Simulation summary

When germanium at the oxygen position (site 3 of 3) in thortveitite-type yttrium disilicate (7.14% Ge doping) is calculated with M06-2X, the theoretical largest energy gap near the Fermi level is 4.575 eV and the theoretical highest occupied to lowest unoccupied eigenvalue gap is 4.575 eV.
When AlGa3PAs2Sb [P1] is calculated with HSE06, the theoretical band-gap energy is 1.43 eV.
When rhombohedral La2MnNiO6 [#148] is calculated with HSE06, the theoretical largest energy gap near the Fermi level is 2.657 eV, the theoretical highest occupied to lowest unoccupied eigenvalue gap is 2.657 eV and the largest local magnetic moment (spin contribution) is 2.862 μB. When La2MnNiO6 (P21/c) is measured, the optical gap is 1.42 eV (assuming direct allowed transitions, at an unstated temperature, from a Tauc plot of absorption, on a polycrystal). When La2MnNiO6 (double perovskite) is measured, the ordered moment is 3 μB (ceramic, for Mn, neutron diffraction).
When Pb substituting for Ge in Mo4AlGeC2 [P-6m2] (1 in 4) is calculated with PBEsol, the near-Fermi-level density of states (DOS, window half-width ≈ 0.4 eV) is 0.594 states/eV per atom.
When Re substituting for As (6-fold site) in As2Se3 [C2/m] (1 in 12) is calculated with MS2, the M_tot per cell is 2 μB and the largest local magnetic moment (spin contribution) is 1.306 μB.
We ran HSE06 on tin at the aluminum position (site 1 of 5) in In2Al5As6Sb [#8] (1 of 10 replaced) and found that its substitution energy E_sub is 1.89 eV.
We ran r2SCAN on TiPtGe2(010) [#26] (t_film = 12.9 Å) and found that its electron work function is 4.83 eV.
We ran MS-B86bl on RbNdO2(11-20) [#166] (t_film = 3.6 Å) and found that its largest local magnetic moment (spin contribution) is 2.663 μB.